a learned potential, on a structure that the potential relaxed and DFT didn't gives Na3Mo3Sb2As (space group P21/m) an equilibrium volume V_0 from ML force field relaxation only (no DFT relaxation) of 22.25 A^3/atom, an energy of formation ΔE_f from a machine-learned interatomic potential at the geometry optimized with that potential rather than DFT of -0.268 eV atom⁻¹ and a MLIP energy above competing phases (MLIP-relaxed structure, no DFT relaxation) of 64 meV atom⁻¹.
r²SCAN predicts that GdHf7HO15 (space group P1) has a modulus of elasticity in shear of 88 GPa and a Young modulus of 230 GPa.
r²SCAN gives SrCuSi (space group P21/c) a computed band gap E_g of 0.0 eV.
r²SCAN gives Ba6ZnSnO2 (space group Imm2) a mass density of 5.32 g cm⁻³, an energy relative to the most stable decomposition products of 30 meV atom⁻¹, a cohesive energy of the solid of 3.64 eV atom⁻¹ and an electronic DOS g(E_F) of 0.33 per eV per atom.
r2SCAN+rVV10 gives Tl2NbSe2 (space group R3m) a formation energy of -0.7 eV atom⁻¹.
BEEF-vdW, on RPBE's structures predicts that a (001)-oriented Zr28Ti8In8Pb5SnC20Bi6Te surface (space group Cm) (slab: large) has an adsorption energy ΔE_H calculated with the BEEF-vdW functional of 0.04 eV, an adsorption energy ΔE_ads of OH calculated with the BEEF-vdW functional of 0.56 eV and a BEEF-vdW adsorption energy of H relative to that of OH of -0.52 eV.
r²SCAN predicts that Li3LaAs2 (space group P-3m1) has a cell volume per atom of 19 A^3/atom.
In the lab, Cs2MoO4 (Pnma) shows a formation enthalpy of -1515 kJ/mol (powder, 298.15 K, solution calorimetry in CsOH solution). r²SCAN predicts that alpha-Cs2MoO4 (space group Pnma) has a formation energy of -2.3 eV atom⁻¹.
r²SCAN predicts that Bi8Al2CrSi9O36 (space group Pm) has a formation energy of -2.4 eV atom⁻¹.
band alignment in G0W0 (on r2SCAN's bands) predicts that a (001)-oriented NaPtAsS2 surface (space group P21) (against: InP) has an IP (G0W0) of 5.33 eV, an E_vac − E_CBM (G_0W_0) of 2.67 eV, a G0W0 conduction band offset relative to InP for the most stable surface of 1.86 eV, a hole barrier height Φ_h from InP (G0W0, most stable facet) of -0.65 eV and a limiting energy barrier from InP calculated with one-shot GW of -0.65 eV.
r2SCAN+rVV10 predicts that Na2AsSe2S (space group C2/m) has a mass density of 3.38 g cm⁻³, an energy relative to the most stable decomposition products of 33 meV atom⁻¹ and a cohesive energy of the solid of 3.08 eV atom⁻¹.
r²SCAN gives LiCuZnGeS4 (space group I-4) a formation energy of -0.8 eV atom⁻¹.
r2SCAN+rVV10 predicts that GaAl4S8 (space group F-43m) has a magnetic moment per atom of 0.0 μB/atom.
r2SCAN+rVV10 gives Ba3(O2)7 (space group Amm2) a weighted surface energy of the Wulff shape of 0.32 J m⁻², a percentage of total facet area from the dominant form in the equilibrium morphology of 36 %, a flatness of the equilibrium crystal shape of 1.6, a Wulff shape elongation of 1.05, a Wulff crystal sphericity of 0.88 and a nanoparticle formation energy (size 5 nm) of -1.098 eV atom⁻¹.
r²SCAN predicts that Ti8O15 (space group P-1) has a mass density of 4.28 g cm⁻³, an energy relative to the most stable decomposition products of 3 meV atom⁻¹, a cohesive energy of the solid of 6.78 eV atom⁻¹ and an electronic DOS g(E_F) of 0.23 per eV per atom.
r²SCAN gives Cu3Sb2Te3 (space group Pmmn) a magnetic moment per atom of 0.0 μB/atom.